LDA predicts that rhombohedral CdHg3Zn4Se8 (space group R3m, no. 160) has a formation enthalpy of -0.40 eV per atom.

rev-vdW-DF2 predicts that a neutral Cu interstitial in TiSnS2Se2 (space group P3m1) (24-atom cell) (remark: doubtful: the moment doesn't fit the electron count, so bands are partly filled on this k-mesh) has a net spin magnetic moment per cell of 0.548 μB and a largest single-site spin moment (m_max) of 0.140 μB.

Measurements on Hf (hcp, P63/mmc) find a work function of 3.9 eV (photoemission). PBE predicts that the (10-10) face of hcp hafnium metal (space group P63/mmc, no. 194) (11.0 Å thick film) has a vacuum work function of 3.91 eV.

PBEsol gives Co-site Ni in rhombohedral Hf2CoAuSn2 (space group R3m, no. 160) (1-in-4 replacement) a length of lattice vector a of 4.391 Å, a c lattice constant of 21.52 Å, an average distance from the dopant site to its 8 nearest neighbors of 2.637 Å and a ΔV_atom/V_atom of 0.208 %.

PBEsol gives W-site Nb in hübnerite (manganese tungsten oxide) (1-in-4 replacement) a net spin magnetic moment per cell of 19 μB and a largest single-site spin moment (m_max) of 4.155 μB.

MACE-MPA-0 (machine-learned potential) predicts that the (010) face of orthorhombic Co4Pd (space group Immm, no. 71) (5.3 Å thick film) has a γ_surf of 2.27 J m⁻².

PBE+D3 gives Si-site Sb in cubic cesium silicofluoride (space group Fm-3m, no. 225) (1-in-4 replacement) (remark: doubtful: it includes the strain energy of another functional's geometry) a substitutional energy of 5.70 eV.

LDA predicts that Zn3F2Br4 (space group I4/mmm) has a m_h* (harmonic average over directions) of 1.131 mₑ.

rev-vdW-DF2 gives vanadium-site W in hexagonal SbVSe4 (space group P-6m2, no. 187) (biaxially strained by +2% in the ordered crystal's own (0001) plane, 1 out of 4) a length of lattice vector a of 3.538 Å, a c lattice constant of 12.98 Å, an average distance from the dopant site to its 6 nearest neighbors of 2.577 Å and a ΔV_atom/V_atom of 0.049 %.

r²SCAN predicts that the (11-20) face of hexagonal ScBC (space group P63/mmc, no. 194) (5.8 Å thick film) has a DOS near E_F (about ±0.2 eV) of 0.376 states/eV per atom.

PET-OMat-S (machine-learned potential) gives Si substituting for Al (next to 3 Ni) in NiCuAl4 (space group P3m1) (1 in 16) a substitutional energy of 0.29 eV.

LDA gives the (111) face of awaruite (FeNi3) (4.0 Å thick film) (remark: doubtful: it includes the strain energy of another functional's geometry) a γ_surf of 2.63 J m⁻².

Experiment gives bulk Ge2SSe (alloy, Pnma) a band gap of 1.28 eV (optical absorption). HSE06@PBE gives a sheet of orthorhombic Ge2SSe (space group Pmc21, no. 26) (1-layer-thick film) a calculated VBM–CBM gap of 2.00 eV.

r²SCAN gives the (110) face of orthorhombic Al2PAs (space group Pmn21, no. 31) (3.4 Å thick film) an average nearest-neighbour interatomic distance of 2.310 Å, a slab thickness d between the centres of the outermost atoms of 1.818 Å and a min. internuclear distance of 2.282 Å.

PBE+D3(BJ) gives a sheet of SnSSe (space group P21/m) (2 layers) a m_h* (harmonic average over directions) of 0.429 mₑ.

r²SCAN predicts that a neutral Sn monovacancy (site 1 of 3) in orthorhombic Ag12Sn3Sb (space group Pmm2, no. 25) (32-site supercell) has a DOS near E_F (about ±0.4 eV) of 0.274 states/eV per atom.

PBE gives the (001) face of monoclinic MgHfTiO5 (space group C2/m, no. 12) (10.1 Å thick film) an E_vac − E_CBM of 3.99 eV.

PBE predicts that Se-site Sb (site 2 of 2) in orthorhombic Cd2Zn2Se3Te (space group Pmm2, no. 25) (1-in-12 replacement) (remark: doubtful) has a net spin magnetic moment per cell of 0.134 μB and a largest single-site spin moment (m_max) of 0.021 μB.

PBE predicts that a neutral Al monovacancy in rhombohedral LaYAl2O6 (space group R32, no. 155) (40-site supercell, all Δμ = 0 relative to the elemental phases) has an E_form of 11.60 eV.

GW (G0W0@PBE) predicts that HfZrTi2O8 (space group I-4) has a calculated VBM–CBM gap of 4.91 eV.

r²SCAN gives the (010) face of orthorhombic Ta2W2Mo (space group Fmm2, no. 42) (6.8 Å thick film) a vacuum work function of 4.87 eV.

LDA predicts that CaSn3Ta4O14 (space group R-3m) (remark: doubtful: it includes the strain energy of another functional's geometry) has a formation enthalpy of -2.75 eV per atom.

r²SCAN gives the (11-20) face of rhombohedral HfTaC2 (space group R-3m, no. 166) (6.4 Å thick film) an average nearest-neighbour interatomic distance of 2.107 Å, a slab thickness d between the centres of the outermost atoms of 4.739 Å and a min. internuclear distance of 2.048 Å.

When KCl (Fm-3m) is measured, the ionisation energy is 8.72 eV (photoelectric threshold). r²SCAN predicts that the (110) face of B2 muriate of potash (10.6 Å thick film) has an ionization energy of 5.85 eV.